Calculated properties

With r²SCAN, we obtain for Lu2Ti2O5Se2 in I4/mmm an εs of 36.7. With r²SCAN+U, we obtain for Ti7F27 in P1 (remark: the magnetic order is undecided) a maximum local magnetic moment of 0.71 μ_B, a saturation magnetic polarisation Js of 0.02 T and a magnetic energy difference ΔE = E_other − EFM (lowest-energy other order) of 0.0 meV per magnetic atom. With r²SCAN, we obtain for VNi2Ru in P4/mmm a net magnetic moment μ of 0.18 μ_B/atom. Calculations on NaTlCr2Cl6 in R3 with r²SCAN+rVV10 yield a maximum local magnetic moment of 3.52 μ_B, a saturation magnetic polarisation Js of 0.41 T, a Fermi-level spin polarization magnitude of 100 % and a magnetic energy difference ΔE = E_other − EFM (lowest-energy other order) of 45.8 meV per magnetic atom. With HSE06, we obtain for CdInIrS4 in Imma a calculated minimum direct band gap of 1.99 eV. Calculations on Rb3W2Br9 in R3m with r²SCAN+rVV10 yield a cell volume per atom of 30.7 Å³/atom. With r²SCAN, we obtain for KSrFe2O6 in Fm-3m a cell volume per atom of 11.0 Å³/atom. With r²SCAN, we obtain for Cs3ZnF5 in P-43m a net magnetic moment μ of 0.00 μ_B/atom. Calculations on YCo2B2 in Fddd with PBE yield a ρ_calc of 6.28 g/cc, a decomposition energy (negative if stable) of 48 meV/atom, a cohesive energy (E_coh) of 5.87 eV/atom and a total DOS at the Fermi energy of 0.46 per eV per atom. With r²SCAN, we obtain for Pb3ZrTi2O9 in Pmm2 a cell volume per atom of 13.6 Å³/atom. Calculations on La3Sn3As2 in Cmcm with r²SCAN yield an E_form of -1.06 eV/atom. Calculations on Ba2MgMoO6 in P-3m1 with r²SCAN+U yield a calculated bandgap energy of 2.57 eV. Experiment gives Ba2MgMoO6 (Fm-3m) a band gap of 2.7 eV (powder, diffuse reflectance). With r²SCAN, we obtain for LiOsBr2F4 in I4/m a cell volume per atom of 19.8 Å³/atom. Calculations on Au(IO3)2 in P2_1/c with r²SCAN yield a cell volume per atom of 18.7 Å³/atom. With r²SCAN+rVV10, we obtain for Pb2MnReO6 in R3m a ρ_calc of 9.58 g/cc, a decomposition energy (negative if stable) of 36 meV/atom, a cohesive energy (E_coh) of 5.11 eV/atom and a total DOS at the Fermi energy of 0.35 per eV per atom. With the learned potential PET-MAD, at its own relaxed structure and not DFT's, we obtain for AlSb2Se3 in P-3m1 a volume V after geometry optimisation with a machine-learned force field of 28.53 Å³/atom, a formation energy from a machine learning potential at its own optimized geometries of -0.476 eV/atom and a MLIP energy above competing phases (MLIP-relaxed structures) of 74 meV/atom.